Calculated properties

Task: estimate the PET-MAD-S 1.6+D3(BJ) (machine-learned potential) result for C$_2$H$_6$Br$_5$SeTa [No. 36].
Answer: volume 19.9 Å³ per atom

Q: What does MEAM (force field) give for L12 VPt$_3$ (+2% biaxial strain parallel to (001))?
A: The volume is 14.7 Å³ per atom.
In experiments on unstrained VPt3 (Pm-3m), the volume is 14.59 Å³/atom (diffraction).